First-principles data

lanthanum orthoniobate (LaNbO4) (P-4m2, No. 115)
functional: PBEsol
atomic volume: 12.3 Å³ per atom
experiment: LaNbO4 (C2/c): volume = 13.95 Å³/atom (diffraction)

CuNi (P4/mmm, No. 123)
functional: PBEsol
magnetic moment: 0.23 Bohr magnetons per atom

Co2Ni3Si10 (Immm, No. 71), ε_biax = +1% in the (001) plane
functional: PBEsol
cell length a: 3.815 Å
lattice constant b: 5.389 Å
c lattice constant: 18.76 Å
mass density: 4.950 g/cm3
mean nearest-neighbour distance: 2.293 Å
minimum first-shell distance around Ni: 2.304 Å

cadmium thioindate (CdIn2S4) (Fd-3m, No. 227)
functional: MACE-MPA-0 (machine-learned potential)
E_form: -0.61 eV/atom

MoReSe4, 2D slab, uniaxial strain of -0.8% in the sheet plane, transverse to the shortest primitive vector
functional: PBE
cell length a: 3.249 Å
lattice constant b: 5.740 Å
mean nearest-neighbour distance: 2.522 Å
thickness between the outermost atoms: 3.584 Å
minimum first-shell distance around Mo: 2.544 Å
longest Mo bond length in the first coordination shell: 2.599 Å

In3AlGaN2Sb3 (Cm)
functional: BLYP
mean density of states in a window of roughly ±0.2 eV centred on EF: 0.181 states/eV per atom

ZrAgZnC2 (I-4m2, No. 119), ε_biax = -1.6% in the (001) plane
functional: PBE
cell length a: 3.992 Å
c lattice constant: 11.77 Å
mass density: 5.109 g/cm3
mean nearest-neighbour distance: 2.122 Å
minimum first-shell distance around C: 2.090 Å
longest C bond length in the first coordination shell: 2.170 Å

Sn4S5Te3 (Cm, No. 8)
functional: LDA
mean density of states in a window of roughly ±0.4 eV centred on EF: 0.227 states/eV per atom

MnGa2PbO6 (R-3, No. 148), P = 3 GPa
functional: r²SCAN
cell length a: 5.388 Å
c lattice constant: 13.88 Å
mass density: 7.104 g/cm3
mean nearest-neighbour distance: 1.959 Å
mean distance between the manganese site and the 6 closest atoms: 1.901 Å

hafnium(III) nitride (HfN) (P6_3/mmc, No. 194), +1.2% axial strain in the [0001] direction
functional: r²SCAN
remark: doubtful
average vF: 5.133 10⁵ m/s

WMo (Imma)
functional: PBE
mean density of states in a window of roughly ±0.2 eV centred on EF: 0.532 states/eV per atom
average vF: 7.284 10⁵ m/s
Drude ħω_p (rms average over x, y and z): 7.579 eV
mean ρ0 × λ over crystal directions: 7.513 10⁻¹⁶ Ω m²

Hf2TiS3Se3, sheet, +3% biaxial strain in its plane
functional: PBE
softest optical mode frequency at q = 0 (negative if unstable): 42.69 cm-1

Li4Cl3Br (C2/m, No. 12), ε_biax = -2.4% in the (010) plane
functional: PBE
atomic volume: 17.4 Å³ per atom

BaMnSb2 (I4/mmm, No. 139), P = 2 GPa
functional: WC
max. atomic spin moment ms: 3.749 μB
experiment: BaMnSb2 (I4/mmm): ordered moment = 3.95 μB (for Mn, at 4 K, by neutron diffraction, on a single crystal)

LiHgB2C2 (P-3m1, No. 164), P = 8 GPa
functional: r2SCAN+D3(BJ)-ATM
mean density of states in a window of roughly ±0.2 eV centred on EF: 0.223 states/eV per atom

RuNi2Cu2 (C2/m, No. 12), ε_biax = -1.5% in the (100) plane
functional: CHGNet 0.3.0 (machine-learned potential)
atomic volume: 11.8 Å³ per atom

AgFeSiO4 (Pnma, No. 62)
functional: PBE+U
E_form: -1.98 eV/atom

platinum(IV) selenide (PtSe2), 2D slab
functional: PBE
theoretical band gap: 1.35 eV

Ru4SiGe3 (R3, No. 146)
functional: PBEsol
E_form: -0.41 eV/atom

moncheite (platinum ditelluride), ε_biax = +1% in the (10-10) plane
functional: PBE+D3(BJ)
mean density of states in a window of roughly ±0.2 eV centred on EF: 0.436 states/eV per atom
strain-induced change in total energy: 1.764 meV/atom
mean biaxial stress (tension positive): 1.204 GPa

zinc(II) chloride (ZnCl2), 2D slab
functional: PBE
E_form: -1.16 eV/atom

fluorite-type nickel disilicide
functional: r2SCAN+rVV10
mean density of states in a window of roughly ±0.2 eV centred on EF: 0.271 states/eV per atom
average vF: 6.597 10⁵ m/s

Au (Fm-3m)
functional: optB88-vdW
mean density of states in a window of roughly ±0.2 eV centred on EF: 0.288 states/eV per atom
average vF: 13.45 10⁵ m/s
G_Hill: 17.11 GPa
polycrystalline Young's modulus (Hill): 49.39 GPa
C11: 156.9 GPa
C12: 137.6 GPa
experiment: shear modulus = 27 GPa (approximate value), Young's modulus = 78 GPa (293 K), C11 = 192.9 GPa (fcc, single crystal, 298 K, adiabatic), C12 = 157 GPa (single crystal, 298 K, adiabatic)

SnGeSe4 (P-3m1), +1.5% shear strain between [0001] and [1-100]
functional: PBE+D3(BJ)
mean density of states in a window of roughly ±0.4 eV centred on EF: 0.264 states/eV per atom
strain-induced change in total energy: -0.008 meV/atom
shear stress: 0.031 GPa